Simulation summary

At the HSE06 level, PbLaNaSeTe2 (Cmcm) (remark: without LO-TO splitting) shows a maximum zone-center phonon frequency (no LO-TO splitting) of 233 cm^-1.
According to WC, SnZrFeLiO₆ (R3) (remark: not the ground state) has a net magnetic moment μ of 0.5 Bohr magnetons per atom.
According to rMGGAC, Mg₄AsPN₆ (Cm) has an electron effective mass of 0.34 m_0.
At the r2SCAN level, Y7ScO4 (C2) shows a density of electronic states g(E) within roughly 0.4 eV on either side of the Fermi level of 0.590 states/eV per atom, a Γ-point frequency of the computational cell's topmost phonon branch of 420.4 cm^-1 and a formation energy referenced to the I41/amd phases of Sc₂O and Y₂O of 14.34 meV atom⁻¹.
According to PET-OMat-S (machine-learned potential), Mg₂SeTe (I4̄2d) (+1.5% (100) biaxial strain) has an average κL at room temperature of 9.027 W/m·K, a phonon thermal conductivity κph in the plane normal to c at room temperature of 9.196 W/m·K, a c-axis lattice thermal conductivity at room temperature of 8.690 W/m·K and a mean κ_lat of the monoisotopic crystal at room temperature of 9.349 W/m·K.
According to LDA, Ir₃Ru (Pmmm) has a theoretical band-gap energy of 0.0 eV.
According to AFQMC, AlAuS₂ (R3̄m) has a cohesive energy (E_coh) of 4.183 eV/atom.
According to r2SCAN, LuY₂LaO₆ (P3m1) has a unit-cell parameter a of 3.710 Å, a cell length c of 11.78 Å, a volumetric mass density of 6.953 g/cm^3, a ⟨dNN⟩ of 2.299 Å, a distance from oxygen to the closest atom in its first coordination shell of 2.212 Å and a maximum first-shell bond length around oxygen of 3.186 Å.
According to PBEsol, Ga₂Si₂S₃O₃ (P1) (in the unit cell of Al₂Si₂S₃O₃) has a lowest zone-center optical phonon frequency (negative if imaginary) of 98.56 cm^-1, an ε∞ (isotropic average) of 6.361 and a polarization-averaged long-wavelength refractive index of 2.522.
At the vdW-DF level, Zn₂Cu₆N (P4/mmm) shows a density of electronic states g(E) within roughly 0.2 eV on either side of the Fermi level of 0.265 states/eV per atom.
At the TPSS level, Sr2AgMg (Amm2) shows a density of electronic states g(E) within roughly 0.2 eV on either side of the Fermi level of 0.757 states/eV per atom and a Fermi-surface average of vF of 4.309 10⁵ m/s.
At the LDA level, BaSbAuTe₃ (P2₁/m) (remark: doubtful: it includes the strain energy of another functional's geometry) shows a formation energy from the elements of -0.6 eV/atom.
According to r2SCAN, BaMgCu (P-6m2) has a formation energy from the elements of 0.1 eV/atom.
At the SOGGA level, NbLu₂KO₆ (R3) (remark: doubtful: it includes the strain energy of another functional's geometry) shows a formation energy from the elements of -3.0 eV/atom.
Experiment gives unstrained RbIO3 (R3m) an optical gap of 4.0 eV (at an unstated temperature). According to evGW0@r2SCAN, RbIO₃ (R3m) (in the unit cell of CsIO₃) has a theoretical band-gap energy of 5.8 eV.
According to PET-OMAD-S (machine-learned potential), ZnMg₆O₇ (I4/mmm) (under biaxial strain of +2.4% in the (110) plane, other dimensions fixed) has a total energy per atom referenced to zero strain of 11.79 meV atom⁻¹ and an average in-plane stress (tensile positive) of 7.660 GPa.